Computed values

formula & space group & functional & remark & volume [Å³/atom] & measured \\
\hline
AgInBi & F-43m & r²SCAN & - & 26.9 & - \\
MgY2Zn4 & C2/m & r2SCAN+D3(BJ)-ATM & - & 19.6 & - \\
Re2STe3 & P-1 & PET-OMAD-S+D3(BJ) (machine-learned potential) & - & 21.6 & - \\
Y5SiTe5 & C2/m & GGA-PBEsol & - & 29.6 & - \\
Zr3AlO & Cmcm & vdW-DF3-opt1 & - & 17.0 & - \\
NiGe & P213 & r²SCAN & - & 12.7 & NiGe (Pnma): volume = 13.40 Å³/atom (diffraction) \\
ZrTa7Co2Ni2 & Cmm2 & r²SCAN & - & 15.7 & - \\
PdSnSe3 & P21/m & optB88-vdW & - & 24.5 & - \\
Nb2ZrVB3 & Cm & r²SCAN & - & 13.6 & - \\
Zn3NiO4 & Cmmm & r2SCANh & not the ground state & 9.5 & - \\
ZnHg3S4 & P63mc & r²SCAN & - & 24.3 & - \\
Nb3V4Sn2 & P-3m1 & r²SCAN & - & 16.4 & - \\